{"compound": "Ba₃O₈Sn₄Sr", "space_group": "P1, no. 1", "method": "PBEsol", "Sr–neighbour distance averaged over the 6 closest atoms [Å]": 2.704}
{"compound": "bcc Fe", "system": "(001) surface plane, 4.2 Å thick film", "method": "PBE", "magnetic moment [μB/atom]": 2.77}
{"compound": "collapsed tetragonal As₂CaFe₂", "space_group": "I4/mmm, no. 139", "method": "PBEsol", "lattice parameter a [Å]": 3.936, "unit cell dimension c [Å]": 10.20, "observed": "a = 3.883, c = 11.75 Å (powder X-ray diffraction with Si standard)"}
{"compound": "BiGaInSb", "space_group": "R3m, no. 160", "system": "(11-20) surface plane, 6.8 Å thick film", "method": "LDA", "surface energy σ [J/m2]": 0.50}
{"compound": "alpha-Cl₂Zn", "system": "(110) surface plane, 10.3 Å thick film", "method": "AM05", "surface energy σ [J/m2]": 0.25}
{"compound": "Ge₁₅Si", "space_group": "Pm, no. 6", "system": "P(Ge) defect (site 7 of 15), 6.67% P-doped", "method": "PBE", "lattice parameter a [Å]": 7.021, "lattice constant b [Å]": 4.086, "unit cell dimension c [Å]": 13.17, "average distance from the impurity site to the 4 nearest atoms [Å]": 2.455, "change in average atomic volume [%]": -0.456}
{"compound": "BrClMgNa₄Te₂", "space_group": "I4mm, no. 107", "method": "PBE+D3(BJ)", "orientationally averaged effective hole mass (harmonic average) [m₀]": 0.506, "VRH shear modulus G [GPa]": 16.68, "E_VRH [GPa]": 42.03}
{"compound": "B₃InP₂Sb₂", "space_group": "Pm, no. 6", "system": "Se(Sb) defect (3-fold site), 25% Se-doped", "method": "r2SCAN+rVV10", "electronic DOS in a window of about ±0.4 eV centered on the Fermi energy [states/eV per atom]": 0.224}
{"compound": "CPV₂ MAX phase", "space_group": "P6₃/mmc, no. 194", "method": "PET-OMat-S (machine-learned potential)", "enthalpy of formation [eV per atom]": -0.71}
{"compound": "O3-NaTiO2", "space_group": "R-3m", "system": "Zr substituting for Ti, 1 in 7", "method": "PBE", "substitution energy [eV]": -0.41}
{"compound": "Ru2CoNi", "space_group": "Pmmm", "system": "(110) surface, 6.3 Å film", "method": "r2SCAN", "remark": "doubtful", "magnetic moment [μB/atom]": 0.41}
{"compound": "CN₂Ti₃", "space_group": "P-3m1, no. 164", "system": "neutral C(N) defect, calculated in a cell of 24 atoms", "method": "PBE", "average outward relaxation of the first-neighbor shell around the defect [Å]": -0.010, "largest displacement of a host atom [Å]": 0.016}